Computed values

Crystal, Space group, System, Theory, Remark, Result, experiment
In4Bi, P-3m1, +1.6% uniaxial strain along [1-100], OFR2, -, DOS within ~0.2 eV of E_F 0.433 states/eV per atom; E(ε) − E(0) 1.451 meV atom⁻¹; applied uniaxial stress (σ > 0 for tension) 0.427 GPa, -
HfTiPd, #129, -, DFT-PBEsol, -, ΔH_f -0.5 eV per atom, -
SnPb2SiO8, #12, -, DFT-PBEsol, -, Hill shear modulus 74.73 GPa; VRH-averaged elastic modulus E 195.1 GPa; Poisson's ratio (Hill) 0.305; isotropic aggregate V_P 5.770 km/s; aggregate shear-wave velocity V_S 3.055 km/s; elastic Debye temperature θ_D 445.2 K, -
GeC2Si5, I-4, -, SevenNet-0 (machine-learned potential), -, cell volume per atom 15 Å3/atom, -
Sc2YGaN4, R3m, -, DFT (LDA), doubtful: it includes the strain energy of another functional's geometry, ΔH_f -1.7 eV per atom, -
SnSi2Ge3, #8, +2% (001) biaxial strain, DFT (LDA), doubtful: the gap is so narrow that the bands may be crossed or inverted, computed band gap E_g 0.1 eV, -
RhNi2Ag3, #123, fixed RhNi2Zn3 cell, DFT (r2SCAN), -, DOS within ~0.2 eV of E_F 1.011 states/eV per atom; spin polarization near E_F -68.38 %; highest spin moment of any atom 0.693 μ_B, -
InSc3O6, #148, -, HSE06+BSE, -, binding energy E_bind of the lowest momentum-direct exciton 0.744 eV; spectral position of the lowest-energy bright exciton 5.115 eV; refractive index n at 589 nm with electron-hole interaction 2.089, -
Ti3Ir2ZnGa2Al, #38, -, DFT (r2SCAN), -, DOS within ~0.2 eV of E_F 0.716 states/eV per atom, -
Na2LiTlI4, #65, "+1% biaxial strain parallel to (010), zero out-of-plane strain", PET-MAD-S 1.6 (machine-learned potential), -, "E(ε) − E(0) 0.897 meV atom⁻¹; average in-plane normal stress (+ tensile, − compressive) 0.414 GPa", -
MnCu4In, #216, under uniaxial strain of +1% in the [110] direction, r²SCAN+rVV10, -, cell volume per atom 14 Å3/atom, -
Cu2Ga3, #164, under uniaxial strain of +1.5% in the [0001] direction, DFT (r2SCAN), -, average lateral strain -0.441 %, -
Ca3NF3, #221, -, DFT (r2SCAN), -, directionally averaged hole effective mass (harmonic mean) 0.686 m0; Hill shear modulus 57.22 GPa; VRH-averaged elastic modulus E 139.4 GPa; elastic stiffness coefficient c11 183.0 GPa; elastic stiffness coefficient c12 32.02 GPa, -
HfZrAsP, #186, -, DFT-PBEsol, -, computed band gap E_g 0.0 eV, -
Cu2HgIn2Se5, #8, -, MACE-MPA-0+D3(BJ) (machine-learned potential), without LO-TO splitting, top zone-centre optical mode 220 1/cm, -
La3Zn2Si, #65, -, BEEF-vdW, -, computed band gap E_g 0.0 eV, -
In3Al2P2As3, #160, fixed In3Ga2P2As3 cell, DFT-PBEsol, -, frequency of the lowest Γ-point optical mode (negative values denote imaginary frequencies) 34.50 1/cm, -
KSrCO3F, #187, -3% (0001) biaxial strain, GW (G0W0 from PBE), -, computed smallest direct gap 6.813 eV, "unstrained KSrCO3F (P-6m2): optical gap 6.36 eV (single crystal, UV transmission cut-off wavelength)"
KBa2BiO5, #71, -, r²SCAN+D3(BJ), doubtful, directionally averaged hole effective mass (harmonic mean) 1.856 m0, -
Gd3GaC, Pm-3m, -, DFT (r2SCAN), -, ΔH_f -0.5 eV per atom, -
ordered In0.2Ga0.8P, #119, -, DFT-PBEsol, -, frequency of the lowest Γ-point optical mode (negative values denote imaginary frequencies) 61.97 1/cm, -
CsICl2, #166, -, DFT (r2SCAN), -, one-third of the trace of the high-frequency dielectric tensor 3.204; direction-averaged n(0) 1.790; double refraction (n_e − n_o) 0.453, "refractive index 1.611 (at 589 nm, in the basal plane)"
CuInSiS4, #82, -, hybrid DFT (HSE06), -, electron effective mass m* 0.29 m0, -
CaLaCuGa, #216, -, hybrid DFT (HSE06), -, ΔH_f -0.4 eV per atom, -